Calculated properties

[r²SCAN+D3(BJ)] rhombohedral BiAt3 (R-3): lowest optical phonon at the zone centre (negative if imaginary) = 27.02 cm⁻¹
[r²SCAN] orthorhombic GaFeMo (Imm2), parallel spin alignment (remark: doubtful): volume = 13.7 Å³/atom
[GGA-PBEsol] rhombohedral Cd7S5SeTe (R3m): density of states within about 0.4 eV of the Fermi level = 0.132 states/eV per atom
[PET-OMat-S (machine-learned potential)] orthorhombic Al2Mg3Co6Si (Immm), external pressure of 3 GPa: volume = 11.9 Å³/atom
[r²SCAN] rhombohedral AlNaS2 (R3m): hole mass (harmonic mean over directions) = 0.850 m_e, median energy of the optical transitions = 7.147 eV
[MACE-MPA-0 (machine-learned potential)] orthorhombic RhV (Cmmm), -2.25% strain applied along the [010] axis: volume = 13.6 Å³/atom; vs lab value: unstrained RhV (P4/mmm): volume = 13.58 Å³/atom (diffraction)
[r²SCAN] tetragonal Ga3Nb4 (I4/mmm): density of states within about 0.2 eV of the Fermi level = 0.730 states/eV per atom
[BLYP] trigonal ZnO (P3m1), (0001) biaxial strain, ε = +3.6%: volume = 13.1 Å³/atom; vs lab value: unstrained ZnO (P63mc): volume = 11.90 Å³/atom (293 K, diffraction)